According to r²SCAN, TaGaBr8 (110) (No. 63) has a surface energy γ of 0.03 J m⁻².

In experiments on Bi2Te1.5S1.5 (alloy, R-3m), the band gap is 0.2 eV (ARPES at 10-80 K). According to HSE06, Bi4Te3S3 (No. 160) has a calculated minimum direct band gap of 0.76 eV.

Measurements on the (100) surface of Cu (Fm-3m) find a work function of 4.5 eV (single crystal, (100) face). At the PBEsol level, Cu (100) shows a work function Φ of 4.68 eV.

At the r²SCAN+rVV10 level, Bi3Ba5O (No. 140) shows a maximum local moment m_max of 0.22 Bohr magnetons, a saturation magnetisation μ_0M_s of 0.00 T and an E(lowest non-FM order) − E(FM) of -7 meV per magnetic atom.